DFT results

CsCl-type CoAl by vdW-DF2 => G<sub>iso</sub> 101 GPa, isotropic Young's modulus 251 GPa, orientation-averaged Poisson's ratio 0.241, c<sub>11</sub> 267 GPa, c<sub>12</sub> 109 GPa, c<sub>13</sub> 109 GPa; vs experiment: Young's modulus = 294 GPa (B2)
C15 CePt<sub>2</sub> by PBE+D3 => a 7.678 Å; vs experiment: a = 7.71 Å (Cu2Mg type (C15))
tetragonal LiYF<sub>4</sub>, structure relaxed at the r²SCAN level by r²SCAN with independent particles and HSE06's gap, where absorption reaches 1 per μm => calculated optical band gap 10.36 eV; vs experiment: band gap = 10.48 eV
KPb<sub>2</sub>Cl<sub>5</sub> (potassium lead chloride) (space group P2<sub>1</sub>/c, #14) by HSEsol (remark: it relaxed far from the starting structure) => calculated band gap E<sub>g</sub> 4.51 eV; vs experiment: band gap = 4.79 eV (monoclinic)
orthorhombic SiS<sub>2</sub> by BLYP (remark: it relaxed far from the starting structure) => ΔE<sub>f</sub> -0.70 eV/atom; vs experiment: formation enthalpy = -250.6 kJ/mol (298 K)
C15 YIr<sub>2</sub> by LAK => a 7.608 Å; vs experiment: a = 7.518 Å (C15)
RbPSe<sub>6</sub> (space group Pca2<sub>1</sub>, #29) by B3LYP (remark: it relaxed far from the starting structure) => calculated smallest direct band-gap energy E<sub>g</sub>,dir 2.95 eV
NdScO<sub>3</sub> (neodymium scandium oxide) (space group Pnma, #62) by rev-vdW-DF2 => cell volume per atom 13.0 Å3/atom; vs experiment: volume = 12.91 Å³/atom (diffraction)
CoSn-type RhPb by PBE+D3 => a 5.690 Å, c 4.460 Å; vs experiment: a = 5.678, c = 4.428 Å (diffraction)
YCo<sub>3</sub>B<sub>2</sub> (yttrium cobalt boride) (space group P6/mmm, #191) by revPBE+D3 => spin magnetic moment of Co 0.00 μB
schreibersite (Fe<sub>3</sub>P) by PBE+D3 => spin magnetic moment of Fe 2.12 μB; vs experiment: ordered moment = 1.25 μB (for Fe, neutron diffraction)
Li<sub>2</sub>SO<sub>4</sub>·H<sub>2</sub>O (space group P2<sub>1</sub>, #4) by RPBE => calculated band gap E<sub>g</sub> 5.54 eV
B1 YbAs by revPBE+D3 => bulk modulus K 65 GPa; vs experiment: bulk modulus = 85 GPa (295 K, synchrotron powder X-ray diffraction under pressure)
PbF<sub>2</sub> (lead fluoride) (space group Fm-3m, #225) by r²SCAN0 => electronic dielectric constant 2.96; vs experiment: electronic permittivity = 2.9 (fluorite, approximate value)
orthoferrite SmFeO<sub>3</sub> (space group Pnma, #62) by revTPSS => a 5.654 Å, lattice parameter b 7.678 Å, c 5.357 Å; vs experiment: a = 5.402, b = 5.591, c = 7.711 Å (orthorhombic perovskite, 300 K, Pbnm setting, powder XRD, on the paper's own axes)
wolframite-type ZnWO<sub>4</sub> by DFT-PBEsol (remark: of the electrons alone, at long wavelengths) => RI 2.33, birefringence 0.166; vs experiment: refractive index = 2.2
B33 ZrNi (space group Cmcm) by optB88-vdW => a 3.307 Å, lattice parameter b 9.964 Å, c 4.048 Å; vs experiment: a = 3.262, b = 9.972, c = 4.103 Å (orthorhombic Cmcm, 300 K, powder XRD, on the paper's own axes)
Ca3Ga3TaSi2O14 (space group P321) by hybrid DFT (HSE06) => calculated band gap E<sub>g</sub> 5.87 eV
rock-salt EuS by r²SCAN+D4 => a 5.850 Å; vs experiment: a = 5.957 Å (NaCl type (B1))
brucite Mg(OH)<sub>2</sub> by B3LYP => highest zone-center phonon frequency with LO-TO splitting 3883 cm-1
LiLuF4 (space group I41/a) by r²SCAN+D4 => c<sub>33</sub> 185 GPa, c<sub>44</sub> 43.2 GPa, c<sub>66</sub> 22.3 GPa
K<sub>2</sub>CuGa<sub>3</sub>Se<sub>6</sub> (potassium copper gallium selenide) (space group C2/c, #15) by DFT (r2SCAN) => ΔE<sub>f</sub> -0.95 eV/atom
1T-SnSe<sub>2</sub> (space group P-3m1, #164) by HSE06+D3 => calculated smallest direct band-gap energy E<sub>g</sub>,dir 1.83 eV; vs experiment: smallest direct gap = 1.62 eV (optical measurement)
Ba<sub>6</sub>Al<sub>4</sub>(B<sub>6</sub>O<sub>13</sub>)(B<sub>6</sub>O<sub>14</sub>)(BO<sub>3</sub>)<sub>2</sub> (space group P-1, #2) by DFT (r2SCAN) => cell volume per atom 12.6 Å3/atom; vs experiment: volume = 12.44 Å³/atom (290 K, diffraction)